Computed values

We ran r²SCAN+SOC on MgVIr4Ga2 in No. 123 and found that its magnetic moment per atom is 0.14 μB/atom.
We ran r²SCAN on MnNiV2O7 in No. 5 (-4.5% uniaxial strain along [001], other dimensions held) (remark: not the ground state) and found that its magnetic moment per atom is 0.64 μB/atom.
When YFO in No. 167 is calculated with rSCAN, the magnetic moment per atom is 0.99 μB/atom.
We ran HSE on Ba2IrZnO6 in No. 225 and found that its magnetic moment per atom is 0.30 μB/atom.
We ran r²SCAN+rVV10 on ReVS2Se2 in P-6m2 (on the lattice of ZrVS2Se2) and found that its magnetic moment per atom is 0.31 μB/atom.
We ran r²SCAN on FeCo5Al4 in No. 123 (at 15 GPa) and found that its magnetic moment per atom is 0.55 μB/atom.
When Co2FePtNi4Pd4 in No. 1 is calculated with GGA-PBEsol, the magnetic moment per atom is 0.94 μB/atom.
Measurements on PuSi (Pnma) find a saturation moment per atom of 0.165 μB (saturation magnetisation). We ran HSE on PuSi in Pnma and found that its magnetic moment per atom is 2.94 μB/atom.